First-principles data

## WVSe2Te2 (P-6m2, No. 187), spins alternating (10-10) planes
rev-vdW-DF2 results
calculated Eg: 0.00 eV

## BaSrF4 (P4/mmm, No. 123), +2% biaxial strain in the (100) plane, other dimensions held
PBE+D3(BJ) results
calculated Eg: 6.29 eV

## PbZrO3 (Amm2, No. 38), -2.4% biaxial strain in the (001) plane
HSEsol results
calculated Eg: 3.61 eV

## 3C-SiC (F-43m), +3% uniaxial strain along [110]
PBEsol results
calculated Eg: 0.94 eV
experiment: unstrained SiC (3C, F-43m): band gap 2.2 eV (298 K)

## Zn2SiO4 (Fd-3m, No. 227)
LDA results
calculated Eg: 2.55 eV
experiment: Zn2SiO4 (willemite, R-3): band gap 5.4 eV

## antiferrodistortive SrTiO3, -3.6% biaxial strain in the (001) plane, other dimensions held
mBJ results
calculated Eg: 3.18 eV
experiment: unstrained SrTiO3 (perovskite, I4/mcm): band gap 3.22 eV (single crystal, 8 K, photoluminescence)

## ScIn2AlO6 (R3, No. 146), at 5 GPa
PBEsol results
calculated Eg: 3.04 eV

## Cs2CuBiF6 (P4/mmm, No. 123)
r2SCAN+D3(BJ) results
calculated Eg: 0.26 eV

## Hf2S3Se (P3m1, No. 156)
HSE06 results
calculated Eg: 1.26 eV

## Cd6SSe5 (P3m1, No. 156)
HSE06@PBE results
calculated Eg: 1.47 eV

## Pt2CdZn (P4/mmm)
PW91 results
calculated Eg: 0.00 eV

## In2GaAlO6 (P-6m2, No. 187)
HSE06 results
calculated Eg: 3.58 eV

## MgCdGe2O6 (R3, No. 146)
HSE06@PBE results
calculated Eg: 3.89 eV

## Cd4Zn2S3Se3 (P3m1)
PBE+D3 results
calculated Eg: 0.75 eV

## Cs4Au6S5 (P31m, No. 157), at 1 GPa
HSE06@PBE results
calculated Eg: 3.09 eV

## cubic K2TeCl6
HSE06 results
calculated Eg: 3.28 eV

## chalcopyrite ZnSiAs2 (I-42d)
PBE+D3 results
calculated Eg: 1.09 eV
experiment: band gap 1.7 eV (chalcopyrite, 300 K, direct)

## Co2NiSi6 (P-3m1), -1.2% biaxial strain in the (11-20) plane
LDA results
calculated Eg: 0.00 eV

## Ga2NP (P-4m2, No. 115), -2.4% uniaxial strain along [100]
SCAN results
calculated Eg: 0.00 eV

## CdHfMoO6 (P312, No. 149)
PBE0@PBE results
calculated Eg: 4.56 eV

## TiSiC2 (P3m1, No. 156), +1.2% biaxial strain in the (0001) plane
HSE06 results
calculated Eg: 1.72 eV

## Mg5ZnO6 (C2/m)
PBE0@PBE results
calculated Eg: 5.94 eV

## Ga3AlN3As (P3m1, No. 156)
PBEsol+D3(BJ) results
calculated Eg: 0.00 eV

## Ta2O5 (I4/mmm, No. 139)
PBE results
calculated Eg: 1.68 eV
experiment: Ta2O5 (phase not stated): band gap 4.0 eV (n-type)

## Ti2GaAl (Pmmm, No. 47), +2% biaxial strain in the (001) plane, other dimensions held
PBEsol results
calculated Eg: 0.00 eV

## Hf3Si3N8 (Pm, No. 6), on the lattice of Ge3Si3N8
HSE06@PBE results
remark: doubtful: a control may not isolate what it is meant to, or may not be quite as described
calculated Eg: 2.62 eV

## Rb2TiCl4Br2 (Imm2, No. 44)
HSEsol results
calculated Eg: 2.67 eV

## Sc3HfRu8 (R3m, No. 160)
r2SCAN results
calculated Eg: 0.00 eV

## InGaN2 (P3m1, No. 156), on the lattice of InAlN2
GW (G0W0 from PBE) results
calculated Eg: 1.05 eV
experiment: In0.5Ga0.5N (alloy, wurtzite, P63mc): band gap 1.75 eV (film, 295 K, optical absorption)

## CuInO2 (P3m1, No. 156), -2.25% biaxial strain in the (0001) plane, other dimensions held
PBE results
calculated Eg: 0.00 eV

## MgLa2TiO6 (R-3), on the lattice of MgLa2WO6
PBE results
calculated Eg: 2.85 eV

## ZrSnGeSi3N8 (R3m, No. 160), +2.4% uniaxial strain along [0001]
PBE0@PBE results
calculated Eg: 2.64 eV